How well do first-principles methods describe ZrPo (P63/mmc)?

Lattice constant a
- calculated, r2SCAN meta-GGA: 3.812 Å
- experiment: 4.031 Å

Lattice constant c
- calculated, r2SCAN meta-GGA: 8.216 Å
- experiment: 6.907 Å

Volume
- calculated, r²SCAN+SOC: 26.11 Å³/atom
- calculated, WC: 26.11 Å³/atom
- calculated, DFT-LDA: 25 Å³/atom
- calculated, rev-vdW-DF2: 26.74 Å³/atom
- calculated, HSE06 hybrid DFT: 25.9 Å³/atom
- calculated, PET-MAD-S 1.6 (machine-learned potential): 25.9 Å³/atom
- calculated, MS1: 25.44 Å³/atom
- calculated, N12: 25.35 Å³/atom
- calculated, DFT (PBEsol): 25.12 Å³/atom
- calculated, PBEsol+SOC: 25.13 Å³/atom
- calculated, r2SCAN meta-GGA: 26.16 Å³/atom
- experiment: 24.30 Å³/atom (diffraction)